- Hf3Ti3CN5 (space group P2/m): PET-MAD-S 1.6 (machine-learned potential) (remark: without LO-TO splitting) maximum zone-center phonon frequency (no LO-TO splitting) 671 1/cm
- Y3Sc4N7 (space group C2/m): PET-OMat-S+D3(BJ) (machine-learned potential) (remark: without LO-TO splitting) maximum zone-center phonon frequency (no LO-TO splitting) 625 1/cm
- GaAlN2 (space group P3m1, trigonal), (0001)-plane biaxial strain: +3%, cell clamped out of plane: PET-MAD-S 1.6 (machine-learned potential) (remark: without LO-TO splitting) maximum zone-center phonon frequency (no LO-TO splitting) 681 1/cm
- BAl2P2As (space group Imm2): PBEsol (remark: without LO-TO splitting) maximum zone-center phonon frequency (no LO-TO splitting) 615 1/cm
- Ba2RuTaO6 (space group Fm-3m, cubic): vdW-DF-C09 (remark: without LO-TO splitting) maximum zone-center phonon frequency (no LO-TO splitting) 788 1/cm
- Sc2Ge2Te5 (space group P-3m1, trigonal), (0001)-plane biaxial strain: -2%: LDA (remark: without LO-TO splitting) maximum zone-center phonon frequency (no LO-TO splitting) 259 1/cm
- B2 RuGa (space group Pm-3m): r2SCAN (remark: without LO-TO splitting) maximum zone-center phonon frequency (no LO-TO splitting) 219 1/cm
- SnCdSSe, freestanding sheet, under an in-plane biaxial strain of +0.8%: PET-OMat-S (machine-learned potential) (remark: without LO-TO splitting) maximum zone-center phonon frequency (no LO-TO splitting) 265 1/cm
- HgZnTe2 (space group P-4m2), -1.5% uniaxial strain along [110]: PBEsol (remark: without LO-TO splitting) maximum zone-center phonon frequency (no LO-TO splitting) 176 1/cm
- HfW (space group Pm-3m, cubic), (110)-plane biaxial strain: +2.4%: PBEsol (remark: without LO-TO splitting) maximum zone-center phonon frequency (no LO-TO splitting) 163 1/cm
- BiSbSe3, freestanding sheet, under an in-plane biaxial strain of -1%: PET-MAD-S 1.6 (machine-learned potential) (remark: without LO-TO splitting) maximum zone-center phonon frequency (no LO-TO splitting) 205 1/cm
- BiSbTe3 (space group R3m): PBE+D3(BJ) (remark: without LO-TO splitting) maximum zone-center phonon frequency (no LO-TO splitting) 159 1/cm [experiment: BiSbTe3 (alloy, R-3m): highest zone-centre phonon = 155.5 cm⁻¹ (Raman)]
- monoclinic indium monoselenide: PBE+D3 (remark: without LO-TO splitting) maximum zone-center phonon frequency (no LO-TO splitting) 213 1/cm [experiment: InSe (γ (3R), R3m): highest zone-centre phonon = 225 cm⁻¹ (single crystal, A1 nonpolar mode, Raman scattering)]
- HfTiO4 (space group P21/c), +2% uniaxial strain along [100]: PET-MAD-S 1.6 (machine-learned potential) (remark: without LO-TO splitting) maximum zone-center phonon frequency (no LO-TO splitting) 790 1/cm
- RuCoPtIr (space group P4mm, tetragonal): SevenNet-0 (machine-learned potential) (remark: without LO-TO splitting) maximum zone-center phonon frequency (no LO-TO splitting) 294 1/cm
- Pb2TiNbO6 (space group P4/mmm, tetragonal): MACE-MPA-0 (machine-learned potential) (remark: without LO-TO splitting) maximum zone-center phonon frequency (no LO-TO splitting) 455 1/cm
- Mg2AsBr (space group R3m): vdW-DF-cx (remark: without LO-TO splitting) maximum zone-center phonon frequency (no LO-TO splitting) 333 1/cm
- L12 PdCu3 (space group Pm-3m), +2% biaxial strain in the (111) plane: PET-OMAD-S (machine-learned potential) (remark: without LO-TO splitting) maximum zone-center phonon frequency (no LO-TO splitting) 242 1/cm
- YScGa2N4 (space group Cm): PBE (remark: without LO-TO splitting) maximum zone-center phonon frequency (no LO-TO splitting) 611 1/cm
- titanium nitride, uniaxial strain ε = -0.5% along [110]: PBEsol (remark: without LO-TO splitting) maximum zone-center phonon frequency (no LO-TO splitting) 543 1/cm
- GeSi5 (space group Pmma, orthorhombic), at 3 gigapascals: PBE (remark: without LO-TO splitting) maximum zone-center phonon frequency (no LO-TO splitting) 509 1/cm
- ZrSiC2 (space group R3m), +0.75% uniaxial strain along [0001]: PBEsol (remark: without LO-TO splitting) maximum zone-center phonon frequency (no LO-TO splitting) 754 1/cm
- Ge2SiC (space group Pmm2): PBE (remark: without LO-TO splitting) maximum zone-center phonon frequency (no LO-TO splitting) 736 1/cm
- Hg2SeTe (space group P-4m2): rev-vdW-DF2 (remark: without LO-TO splitting) maximum zone-center phonon frequency (no LO-TO splitting) 142 1/cm
- cubic cesium silver indium bromide: PET-OMAD-S (machine-learned potential) (remark: without LO-TO splitting) maximum zone-center phonon frequency (no LO-TO splitting) 171 1/cm
- zinc-blende cadmium sulphide: PBE+D3(BJ) (remark: without LO-TO splitting) maximum zone-center phonon frequency (no LO-TO splitting) 233 1/cm [experiment: CdS (F-43m): highest zone-centre phonon = 246 cm⁻¹ (film, 4.1 nm, 100 K, in situ resonant Raman)]
- antiperovskite Ca3NBi: r2SCAN (remark: without LO-TO splitting) maximum zone-center phonon frequency (no LO-TO splitting) 310 1/cm
- titanium disulfide (space group P-3m1, trigonal), (0001)-plane biaxial strain: +3%: GFN1-xTB (tight binding) (remark: doubtful: it relaxed to a cell whose proportions differ from the given one's by over 8%; without LO-TO splitting) maximum zone-center phonon frequency (no LO-TO splitting) 301 1/cm
- GeZr2NbO8 (space group P-4m2): MACE-MPA-0 (machine-learned potential) (remark: without LO-TO splitting) maximum zone-center phonon frequency (no LO-TO splitting) 658 1/cm
- TaWMo2N4 (space group P3m1, trigonal): PET-OMat-S (machine-learned potential) (remark: without LO-TO splitting) maximum zone-center phonon frequency (no LO-TO splitting) 564 1/cm
- MgCoO3 (space group Pm-3m): PBEsol (remark: without LO-TO splitting) maximum zone-center phonon frequency (no LO-TO splitting) 692 1/cm
- SnGeO4 (space group I-4m2), +2.4% uniaxial strain along [001], other dimensions held: r2SCAN (remark: without LO-TO splitting) maximum zone-center phonon frequency (no LO-TO splitting) 801 1/cm